Calculated properties

Formula  Symmetry  System  Theory  Remark  Result  experiment
fluorite-type PbF2  -  (001) in-plane biaxial strain of +2.4%  SCAN  -  hole mass (harmonic mean over directions) 3.247 m_e; energy relative to the unstrained cell 6.516 meV/atom; mean in-plane stress, positive in tension 2.844 GPa  -
HfZrTi2Ge4Si4  C2  +2.4% uniaxial strain along [100], other dimensions held  PBEsol  -  mean distance to the nearest neighbour 2.668 Å; shortest distance from Hf to its first shell of neighbours 2.686 Å; longest distance from Hf to its first shell of neighbours 2.897 Å  -
W4Se3Te5  P3m1  -  LDA  -  hole mass (harmonic mean over directions) 1.010 m_e  -
MnLiF3  R-3  -  PBE  not the ground state  largest spin moment on one atom 4.556 μB; energy relative to the Pccn structure 15.07 meV/atom  -
Al2InScO6  R3  -  PBEsol  -  bulk modulus 205 GPa  -
Lu2CH2  I-4m2  -  PBEsol  -  formation energy -0.16 eV per atom  -
NiCo3GeSi3  R3  (0001) in-plane biaxial strain of -2%  PBEsol  -  volume 10.8 Å³ per atom  -
TiSSe  P3m1  same cell size and shape as HfSSe  optB88-vdW  -  shear modulus (Hill average) 17.80 GPa; Young's modulus (Hill average) 40.72 GPa; elastic constant C11 84.58 GPa; elastic constant C12 12.36 GPa; elastic constant C13 2.30 GPa  -
ZrCaC4  P-1  P-1 configuration, 50% heteroatomic pairs  PBEsol  -  formation energy -0.02 eV per atom  -
WTaN  P3m1  -  PBE  -  volume 13.0 Å³ per atom  -
CuMnO2  C2/m  +0.75% uniaxial strain along [010]  PBEsol  doubtful  density of states within about 0.2 eV of the Fermi level 0.112 states/eV per atom; spin polarisation near the Fermi level 62.97 %; uniaxial stress, positive in tension 1.290 GPa  -
WC  P6_3mc  -  PET-OMat-S (machine-learned potential)  -  volume 12.8 Å³ per atom  WC (P-6m2): volume 10.32 Å³/atom (diffraction)
Al2SeS  Pmn2_1  -  PBE  doubtful  volume 25.6 Å³ per atom  -
WSnO5  Pm  (010) in-plane biaxial strain of +2.25%  PET-OMat-S (machine-learned potential)  -  volume 14.8 Å³ per atom  -
VMo3S7Se  Cm  4 GPa  PBE+D3(BJ)  -  longest distance from Se to its first shell of neighbours 2.494 Å; change in volume -5.986 %  -
In5N2P2As  I-4m2  (001) in-plane biaxial strain of -1%  PBEsol  -  strain normal to the (001) plane 1.267 %  -